First-principles data

| crystal | symmetry | case | theory | remark | computed E_gap [eV] | experimental value |
|---|---|---|---|---|---|---|
| In2O3 | #186 | pressurized to 12 GPa | hybrid DFT (HSE06) | - | 0.52 | In2O3 (Ia-3) at ambient pressure: band gap 2.6 eV (298 K, indirect) |
| PdAuSn | F-43m | - | DFT (r2SCAN) | - | 0.00 | - |
| rock salt PbTe | - | +1.2% shear, axes [110] and [001] | HISS | - | 1.18 | unstrained PbTe (Fm-3m): band gap 0.31 eV (direct) |
| C2H4P4 | #9 | - | DD-r2SCANH | - | 4.12 | - |
| HfCoGe | #62 | - | DFT (r2SCAN) | - | 0.00 | - |
| PbSnTe2 | #10 | - | WC | doubtful: the gap is so narrow that the bands may be crossed or inverted | 0.08 | - |
| Rb2LiCrI6 | #164 | -2.25% (0001) biaxial strain | hybrid DFT (HSE06) | - | 1.84 | - |
| CoCrH6 | #148 | - | AM05 | - | 0.29 | - |
| Mg2LaTaO6 | #148 | ε_[11-20] = +3%, uniaxial | DFT (r2SCAN) | - | 4.61 | - |
| Cu2HgAl2S5 | Cm | - | hybrid DFT (HSE06) | - | 1.68 | - |
| Hf2Sn3S6Se4 | #156 | - | r2SCAN+D3(BJ) | - | 0.99 | - |
| Ga2CrTeO8 | #65 | +2.4% biaxial strain in (001), no Poisson relaxation | hybrid DFT (HSE06) | - | 1.96 | - |
| YSc3In2N6 | #38 | -1.2% (001) biaxial strain | AM05 | - | 0.74 | - |
| TiMoReS6 | Cm | +3.6% uniaxial strain along [100] | r2SCAN+D3(BJ) | - | 0.00 | - |
| YLuAu6 | #25 | +1.5% axial strain along [001] at fixed cross-section | DFT (r2SCAN) | - | 0.00 | - |
| MgZnCo4S8 | #216 | -3% (111) biaxial strain | GW (G₀W₀@r2SCAN) | - | 1.30 | - |
| Ca2Hf2ZrO8 | #12 | - | GW (G₀W₀@r2SCAN) | - | 6.14 | - |
| V3NbW2Ag2 | Pmm2 | at 3 GPa | HSE12 | - | 0.00 | - |
| wurtzite GaP | - | pressurized to 4 GPa | DFT-LDA | - | 1.34 | GaP (P63mc): band gap 2.19 eV (nanostructure, film, 10 K, photoluminescence excitation) |
| kyanite (Al2SiO5) | - | -2.4% (100) biaxial strain | MVS | - | 7.30 | unstrained Al2SiO5 (kyanite, P-1): band gap 9.4 eV (300 K, normal-incidence specular reflectance) |
| Hg3Mg5S7Se | #156 | +2% (0001) biaxial strain | DFT (r2SCAN) | - | 0.93 | - |
| cubic perovskite KMnCl3 | - | - | DD-r2SCANH | - | 6.87 | - |
| PdTe5 | #12 | +2% (001) biaxial strain | WC | - | 0.00 | - |
| Ga4NPAs2 | #156 | - | hybrid DFT (HSE06) | - | 0.00 | - |